Ge7C in Amm2
functional: PET-MAD-S 1.6 (machine-learned potential)
Debye temperature from elastic constants: 340.6 K

BaPbSn2O6 in Amm2
functional: PBE
mean atomic volume: 14 Å^3/atom

TaSi4C5 in Imm2
functional: PET-MAD-S 1.6 (machine-learned potential)
remark: without LO-TO splitting
highest phonon wavenumber at q = 0 (without LO–TO splitting): 864 cm⁻¹

BiBr3 (bismuth(III) bromide), two-dimensional (2D) nanosheet
functional: PBEsol
ionization potential (IP): 7.2 eV

MoPtS4 in C2/m
functional: rVV10
mean atomic volume: 19 Å^3/atom

rhombohedral germanium(II) telluride, +1.5% (0001) biaxial strain
functional: PBEsol
remark: doubtful
direction-averaged hole mass mh (harmonic mean): 0.151 m0
lab value: GeTe (R3m): hole mass 0.3 m_e (2e+20 carriers per cm³, density-of-states)

WMoS4 in P-6m2, -2% (0001) biaxial strain
functional: PET-OMat-S+D3(BJ) (machine-learned potential)
mean atomic volume: 17 Å^3/atom

BC8 elemental silicon
functional: PBEsol
mean atomic volume: 18 Å^3/atom
lab value: volume 18.26 Å³/atom (diffraction)

TlPbI3 in Pm-3m
functional: PBEsol
lowest zone-centre optic mode frequency (negative when imaginary): -40.46 cm⁻¹
Δn (ne − no): 0.000

Fe2Co2Pd3 in I4mm
functional: PET-OMat-S (machine-learned potential)
lowest zone-centre optic mode frequency (negative when imaginary): 72.77 cm⁻¹

Gd4PtZn in F-43m
functional: PBE+U
enthalpy of formation: -0.5 eV/atom

GeSnO4 in F-43m
functional: PBE
B0: 89 GPa